First-principles data

We ran r2SCAN+rVV10 on SrOsPH (P4/nmm) and found that its atomic volume is 17.1 Å^3/atom.
We ran DFT-r2SCAN on Ca2NiTiO6 (C2/m) and found that its atomic volume is 10.5 Å^3/atom.
When Cs3Mn2GeCl9 (Amm2) is calculated with r2SCAN+rVV10, the atomic volume is 27.2 Å^3/atom.
We ran DFT-r2SCAN on ScCoGe (P-62m) and found that its atomic volume is 15.6 Å^3/atom.
We ran DFT-r2SCAN on PdAuAl4 (P4/mmm) and found that its atomic volume is 17.6 Å^3/atom.
When La2SnSbTe2 (P-4m2) is calculated with r2SCAN+rVV10, the atomic volume is 31.1 Å^3/atom.
When SrCu3O4 (Pmmm) is calculated with rev-vdW-DF2, the atomic volume is 13.2 Å^3/atom.
We ran r2SCAN+rVV10 on BaCdGe (P-6m2) and found that its atomic volume is 30.2 Å^3/atom. Experiment gives BaCdGe (P63/mmc) a volume of 29.99 Å³/atom (diffraction).
When ordered In0.5Ga0.5S (R3m) is calculated with r2SCAN+rVV10, the atomic volume is 23.9 Å^3/atom.
When LiCu3S (P4/nmm) is calculated with DFT-PBEsol, the atomic volume is 12.5 Å^3/atom.
We ran r2SCAN+rVV10 on NaMgAs (P63mc) and found that its atomic volume is 21.0 Å^3/atom. Experiment gives NaMgAs (P4/nmm) a volume of 23.26 Å³/atom (diffraction).
When ordered BaGa0.5Al0.5Ge (P-6m2) is calculated with r2SCAN+rVV10, the atomic volume is 27.6 Å^3/atom.
We ran DFT-r2SCAN on BaPtSn (P-6m2) and found that its atomic volume is 30.2 Å^3/atom.
When CaHgSn6 (Fm-3m) is calculated with DFT-r2SCAN, the atomic volume is 26.9 Å^3/atom.
We ran DFT-PBEsol on CsPbF3 (Ima2) and found that its atomic volume is 21.9 Å^3/atom. When CsPbF3 (Pm-3m) is measured, the volume is 21.77 Å³/atom (diffraction).
When NiCo2O4 (P4122) is calculated with r2SCAN+U, the atomic volume is 9.7 Å^3/atom.
When TlTaO3 (Fd-3m) is calculated with DFT-r2SCAN, the atomic volume is 15.2 Å^3/atom.
We ran r2SCAN+rVV10 on KSc2Cu3P4 (P3m1) and found that its atomic volume is 18.1 Å^3/atom.
We ran r2SCAN+rVV10 on K2GeCl6 (I4/m) and found that its atomic volume is 25.0 Å^3/atom.
When Y2MoO6 (I41/acd) is calculated with DFT-HSE06, the atomic volume is 12.9 Å^3/atom. Experiment gives Y2MoO6 (C2/c) a volume of 12.70 Å³/atom (diffraction).
We ran DFT-r2SCAN on Hf2N2Te (P-3m1) and found that its atomic volume is 16.4 Å^3/atom.
We ran vdW-DF-cx on ScI2F (Immm) and found that its atomic volume is 29.1 Å^3/atom.
When Li2HgGeTe4 (I-4) is calculated with r2SCAN+rVV10, the atomic volume is 31.1 Å^3/atom.
We ran r2SCAN+rVV10 on LiMo3Se3 (P63/m) and found that its atomic volume is 21.6 Å^3/atom.